DFT results

Sr2AsI [R-3m] (+1.5% strain applied along the [1-100] axis) was studied in GLLB-SC, where its theoretical minimum direct band gap equals 3.361 eV.
Within DFT-PBEsol, VNbMoP3 [R3] (+0.8% biaxial strain in the (0001) plane) is found to have a DOS within ~0.2 eV of EF of 0.484 states/eV per atom, a strain energy Es of 1.400 meV atom⁻¹ and an average in-plane stress (tensile positive) of 2.133 GPa.
Within DFT-r2SCAN, Fe2CoSi (iron cobalt silicide) [C2/m] is found to have a net magnetic moment μ of 1.5 μ_B/atom. Experimentally, Fe2CoSi (F-43m) has a saturation moment per atom of 1.22 μB (polycrystal, 5 K, SQUID magnetometry at 5 T).
Within DFT-r2SCAN, Li2Nb2Se3S [P3m1] (+3% uniaxial deformation along [11-20], cell otherwise fixed) is found to have a lowest q = 0 optical phonon frequency ν_opt (minus sign if imaginary) of 44.45 cm⁻¹.
the Zr-Pd-Li-Ag compound Zr4Pd4Li3Ag [Imm2] was studied in PET-OMat-S (machine-learned potential), where its Debye temperature ΘD from the average sound velocity equals 266.2 K.
Pb4CdSTe4 [R-3m] was studied in optB86b-vdW, where its theoretical VBM–CBM gap equals 0.5 eV.
Rb2Li2ThO4 (rubidium lithium thorium oxide) [C2/m] ((010) plane strained biaxially by +1.5%) was studied in DFT-PBEsol, where its atomic volume equals 16 Å^3/atom.
Within PET-OMat-S (machine-learned potential), Hf2CrPd [Fm-3m] is found to have an arithmetic mean of the Voigt and Reuss shear moduli of 47.31 GPa, an E_VRH of 128.6 GPa, a C11 of 211.1 GPa, a C12 of 122.0 GPa, a C44 of 49.21 GPa and a Poisson's ratio (Voigt–Reuss–Hill average) of 0.359.
Al2S3 (dialuminum trisulfide) [C2/m] (-3% biaxial strain in (001), no Poisson relaxation) was studied in MACE-MPA-0+D3(BJ) (machine-learned potential), where its strain energy Es equals 17.55 meV atom⁻¹ and its average in-plane stress (tensile positive) equals -4.581 GPa.
the Ca-La-Pt-Cu compound CaLaPtCu [P3m1] was studied in PET-OMat-S (machine-learned potential) (remark: without LO-TO splitting), where its top zone-centre optical mode equals 195 cm⁻¹.
Within DFT-HSE06, the Hf-Sc-Ta compound HfScTa4 [F-43m] is found to have a lowest q = 0 optical phonon frequency ν_opt (minus sign if imaginary) of -98.58 cm⁻¹.
Within optB88-vdW, the Al-Ru-Pd compound Al2RuPd [Fm-3m] is found to have a DOS within ~0.2 eV of EF of 0.369 states/eV per atom.
Within DFT-HSE06, ilmenite TiFeO3 is found to have a net magnetic moment μ of 0.8 μ_B/atom.
Within DFT-r2SCAN, TlMgBiBr6 [P312] is found to have an electron band mass of 1.01 m_0.
Within TPSSh, Sc3InO6 (scandium indium oxide) [R-3] is found to have a theoretical VBM–CBM gap of 5.0 eV.
Within DFT-PBEsol, TeO2 [Fdd2] (+3% biaxial strain in the (001) plane) is found to have a static dielectric constant of 23. In the lab, unstrained TeO2 (P41212) shows a static permittivity of 23.44 (single crystal).
Al2Ga2TeSSe4 [Pm] was studied in HSE06+D3(BJ), where its bulk modulus K equals 47 GPa.
Within DFT-PBEsol, BeAg2TiSe4 (beryllium silver titanium selenide) [I-4] (under 1 GPa pressure) (remark: without LO-TO splitting) is found to have a top zone-centre optical mode of 471 cm⁻¹.
Sr2Ir [Fm-3m] was studied in DFT-PBEsol, where its bulk modulus K equals 42 GPa.
InGa2AlSb4 (indium gallium aluminum antimonide) [P-42m] was studied in DFT-HSE06, where its atomic volume equals 30 Å^3/atom.
Cs2SiS3 [C2/m] (-1.5% strain applied along the [010] axis) was studied in PET-OMAD-S (machine-learned potential), where its atomic volume equals 32 Å^3/atom.
ZnAl2B6 (zinc aluminum boride) [P6/mmm] was studied in PET-OMat-S (machine-learned potential), where its bulk modulus K equals 178 GPa.
Within N12, Zr2Cu3Si [R-3m] (remark: doubtful) is found to have an atomic volume of 15 Å^3/atom.
NaSbSe2 [R3m] was studied in DFT-PBEsol, where its theoretical VBM–CBM gap equals 0.3 eV. In experiments on NaSbSe2 (Fm-3m), the band gap is 1.3 eV (298 K, approximate).
Within WC, IrSb2 [Fm-3m] is found to have a DOS within ~0.2 eV of EF of 0.486 states/eV per atom and an average Fermi velocity of 7.015 10⁵ m/s.
Within DFT-r2SCAN, Mg3Hf4Zr2 [P-1] (at 2 GPa) is found to have a lowest q = 0 optical phonon frequency ν_opt (minus sign if imaginary) of 81.75 cm⁻¹.
VSn3S5Se3 [Pm] was studied in DFT-HSE06, where its net magnetic moment μ equals 0.1 μ_B/atom.
Sr2YAlAg2Se6 [Cm] was studied in DFT-PBEsol, where its density equals 5.714 g/cm3, its mean nearest-neighbor separation equals 2.694 Å, its lattice parameter along the a axis equals 17.46 Å, its lattice parameter b equals 3.979 Å, its length of lattice vector c equals 8.458 Å and its lattice angle β of the conventional cell equals 104.0 deg.
MgHgSn2As3P [P1] (+2.25% biaxial strain in (001), no Poisson relaxation) was studied in DFT-HSE06, where its theoretical minimum direct band gap equals 0.406 eV, its strain energy Es equals 10.32 meV atom⁻¹ and its average in-plane stress (tensile positive) equals 2.600 GPa.
ZnCd4SSe4 [Imm2] was studied in r2SCAN+D4 (remark: doubtful), where its direction-averaged optical dielectric constant equals 6.357 and its direction-averaged n(0) equals 2.521.
Within DFT-r2SCAN, MgBe5S2Te4 [P3m1] (+1.5% uniaxial strain along [0001]) is found to have an atomic volume of 22 Å^3/atom.
Within BEEF-vdW, Sb2CrO2Te3 [I4/mmm] is found to have a DOS within ~0.2 eV of EF of 0.564 states/eV per atom, a spin polarisation near the Fermi level of 13.63 % and a maximum spin magnetic moment on a single atom of 3.266 μB.